Computed values

NbPSe in R-3m
functional: the learned potential PET-MAD, at its own relaxed structure and not DFT's
MLIP-relaxed volume: 20.38 A^3/atom
formation energy ΔEf with structures relaxed and evaluated by a machine-learned interatomic potential: -0.846 eV per atom
machine-learned force field energy above the hull of competing phases at MLFF-optimised geometries: 30 meV/atom
experiment: NbPSe (Immm): volume = 17.15 Å³/atom (diffraction)

zinc monoantimonide in C2/m
functional: the learned potential PET-MAD, at its own relaxed structure and not DFT's
MLIP-relaxed volume: 26.30 A^3/atom
formation energy ΔEf with structures relaxed and evaluated by a machine-learned interatomic potential: -0.069 eV per atom
machine-learned force field energy above the hull of competing phases at MLFF-optimised geometries: 15 meV/atom
experiment: ZnSb (Pbca): volume = 24.41 Å³/atom (diffraction); ZnSb (orthorhombic Pbca): formation enthalpy = -14 kJ/mol

Zr2MoN4 in Pnma
functional: the learned potential PET-MAD, at its own relaxed structure and not DFT's
MLIP-relaxed volume: 10.89 A^3/atom
formation energy ΔEf with structures relaxed and evaluated by a machine-learned interatomic potential: -1.374 eV per atom
machine-learned force field energy above the hull of competing phases at MLFF-optimised geometries: 19 meV/atom

silicon ditelluride in Ibam
functional: the learned potential PET-MAD, at its own relaxed structure and not DFT's
MLIP-relaxed volume: 37.39 A^3/atom
formation energy ΔEf with structures relaxed and evaluated by a machine-learned interatomic potential: -0.105 eV per atom
machine-learned force field energy above the hull of competing phases at MLFF-optimised geometries: 22 meV/atom

Ni3AlAs3 in P6_3/mmc
functional: the learned potential PET-OMATPES, at its own relaxed structure and not DFT's
MLIP-relaxed volume: 14.52 A^3/atom
formation energy ΔEf with structures relaxed and evaluated by a machine-learned interatomic potential: -0.292 eV per atom
machine-learned force field energy above the hull of competing phases at MLFF-optimised geometries: 114 meV/atom

LaAsS3 in Cc
functional: the learned potential PET-MAD, at its own relaxed structure and not DFT's
MLIP-relaxed volume: 23.52 A^3/atom
formation energy ΔEf with structures relaxed and evaluated by a machine-learned interatomic potential: -1.328 eV per atom
machine-learned force field energy above the hull of competing phases at MLFF-optimised geometries: 38 meV/atom

Zn3SnO5 in Cmcm
functional: the learned potential PET-MAD, at its own relaxed structure and not DFT's
MLIP-relaxed volume: 10.69 A^3/atom
formation energy ΔEf with structures relaxed and evaluated by a machine-learned interatomic potential: -1.589 eV per atom
machine-learned force field energy above the hull of competing phases at MLFF-optimised geometries: 138 meV/atom

Ni3AlAs2 in P-3m1
functional: the learned potential PET-OMATPES, at its own relaxed structure and not DFT's
MLIP-relaxed volume: 13.61 A^3/atom
formation energy ΔEf with structures relaxed and evaluated by a machine-learned interatomic potential: -0.308 eV per atom
machine-learned force field energy above the hull of competing phases at MLFF-optimised geometries: 122 meV/atom

iron monoaluminide in R-3m
functional: the learned potential PET-OMATPES, at its own relaxed structure and not DFT's
MLIP-relaxed volume: 12.59 A^3/atom
formation energy ΔEf with structures relaxed and evaluated by a machine-learned interatomic potential: -0.195 eV per atom
machine-learned force field energy above the hull of competing phases at MLFF-optimised geometries: 51 meV/atom
experiment: FeAl (Pm-3m): volume = 12.32 Å³/atom (diffraction); FeAl (Pm-3m): formation enthalpy = -50 kJ/mol (thermochemical measurement)

AuIrO3 in P2/m
functional: the learned potential PET-MAD, at its own relaxed structure and not DFT's
MLIP-relaxed volume: 12.72 A^3/atom
formation energy ΔEf with structures relaxed and evaluated by a machine-learned interatomic potential: -0.568 eV per atom
machine-learned force field energy above the hull of competing phases at MLFF-optimised geometries: 49 meV/atom

Sr3B2S6 in C2/c
functional: the learned potential PET-MAD, at its own relaxed structure and not DFT's
MLIP-relaxed volume: 23.33 A^3/atom
formation energy ΔEf with structures relaxed and evaluated by a machine-learned interatomic potential: -1.627 eV per atom
machine-learned force field energy above the hull of competing phases at MLFF-optimised geometries: 0.0 meV/atom
experiment: volume = 23.05 Å³/atom (diffraction)

BaCo4Pt2 in P-4
functional: the learned potential PET-OMATPES, at its own relaxed structure and not DFT's
MLIP-relaxed volume: 15.69 A^3/atom
formation energy ΔEf with structures relaxed and evaluated by a machine-learned interatomic potential: -0.289 eV per atom
machine-learned force field energy above the hull of competing phases at MLFF-optimised geometries: 104 meV/atom

AgTa2Se4 in P6_3/mmc
functional: the learned potential PET-MAD, at its own relaxed structure and not DFT's
MLIP-relaxed volume: 22.95 A^3/atom
formation energy ΔEf with structures relaxed and evaluated by a machine-learned interatomic potential: -0.762 eV per atom
machine-learned force field energy above the hull of competing phases at MLFF-optimised geometries: 36 meV/atom

Nb2InSn in P4mm
functional: the learned potential PET-MAD, at its own relaxed structure and not DFT's
MLIP-relaxed volume: 20.19 A^3/atom
formation energy ΔEf with structures relaxed and evaluated by a machine-learned interatomic potential: -0.041 eV per atom
machine-learned force field energy above the hull of competing phases at MLFF-optimised geometries: 137 meV/atom

Pt2P in Fm-3m
functional: the learned potential PET-MAD, at its own relaxed structure and not DFT's
MLIP-relaxed volume: 15.59 A^3/atom
formation energy ΔEf with structures relaxed and evaluated by a machine-learned interatomic potential: -0.254 eV per atom
machine-learned force field energy above the hull of competing phases at MLFF-optimised geometries: 224 meV/atom

YGa4 in P2_1/m
functional: the learned potential PET-MAD, at its own relaxed structure and not DFT's
MLIP-relaxed volume: 19.61 A^3/atom
formation energy ΔEf with structures relaxed and evaluated by a machine-learned interatomic potential: -0.482 eV per atom
machine-learned force field energy above the hull of competing phases at MLFF-optimised geometries: -2 meV/atom